Zn3SSe2(11-20) slab (P3m1), 4.0 Å film by DFT-PBE => CBM depth below vacuum 3.39 eV
wurtzite CdS(11-20) slab, 8.4 Å film by DFT-PBE => CBM depth below vacuum 4.28 eV [expt.: CdS (P63mc): electron affinity = 4.5 eV (n-type)]
GeBi2Se2Te2 (R3m), 2D sheet, 1 layer by rev-vdW-DF2 (remark: doubtful) => CBM depth below vacuum 5.66 eV
Ca3BN3 (P4/mmm), (110) surface, 10.0 Å film by DFT-PBE => CBM depth below vacuum 1.39 eV
SiSn (P3m1), (11-20) surface, 8.5 Å film, hydrogen-capped by DFT (LDA) => CBM depth below vacuum 3.67 eV
BAs (P63/mmc), 2D sheet, 1 layer by DFT-r2SCAN => CBM depth below vacuum 4.13 eV
InGaAsSb(11-20) slab (P3m1), 4.3 Å film by DFT-PBEsol => CBM depth below vacuum 3.83 eV
ordered Zr0.5Ti0.5O2(010) slab (P21/m), 7.2 Å film by DFT-PBEsol => CBM depth below vacuum 3.83 eV
zincblende GaSb(110) slab (F-43m), 13.2 Å film by revPBE => CBM depth below vacuum 3.76 eV [expt.: electron affinity = 4.06 eV (single crystal, (110) face, photoelectric threshold minus gap)]
ordered InAs0.8Sb0.2(100) slab (I-4m2), 8.8 Å film by DFT-PBEsol => CBM depth below vacuum 4.06 eV
LiNbO3-type LiTaO3(11-20) slab, 10.3 Å film by PBE0@PBE => CBM depth below vacuum 2.41 eV
wurtzite GaN (P63mc), (10-10) surface, 11.2 Å film by PBE+D4 => CBM depth below vacuum 4.20 eV [expt.: electron affinity = 4.06 eV ((10-10) face, scanning tunnelling spectroscopy in vacuum)]
PbSb2O6-type CaSb2O6 (P-31m), (11-20) surface, 10.6 Å film by DFT-r2SCAN => CBM depth below vacuum 4.98 eV
ordered GaP0.8As0.2(11-20) slab (R3m), 3.9 Å film by DFT-r2SCAN => CBM depth below vacuum 3.68 eV
AlIn4GaSe6, 2D sheet by HSE03 (remark: doubtful) => CBM depth below vacuum 4.12 eV
GeSc2Te4 (I-4m2), (100) surface, 8.9 Å film by DFT-PBEsol => CBM depth below vacuum 4.24 eV
antifluorite Li2O(111) slab, 5.3 Å film by DFT-PBEsol => CBM depth below vacuum 1.01 eV
SnBiSbTe4, neutral Te vacancy (V_Te) (next to 3 Bi and 3 Sn) in a sheet, 28-atom cell by DFT-PBE (remark: doubtful) => CBM depth below vacuum 4.34 eV
3C-SiC(110) slab (F-43m), 13.9 Å film, hydrogen-capped by DFT-PBE => CBM depth below vacuum 3.30 eV
PbCdSSe (R3m), (11-20) surface, 10.6 Å film by BLYP => CBM depth below vacuum 3.26 eV
Al2TeSe (R3m), sheet, 1 layer by r²SCAN+D3(BJ) (remark: doubtful) => CBM depth below vacuum 3.70 eV
WMoS2Se2 (Cm), sheet, 1 layer by HSE06@PBE => CBM depth below vacuum 3.58 eV
corundum-type Ga2O3(0001) slab, 4.5 Å film by HSE06@PBE => CBM depth below vacuum 3.58 eV [expt.: Ga2O3 (β): electron affinity = 4 eV (bulk)]
SrCdF4(11-20) slab (R-3m), 5.9 Å film by DFT-PBEsol => CBM depth below vacuum 2.61 eV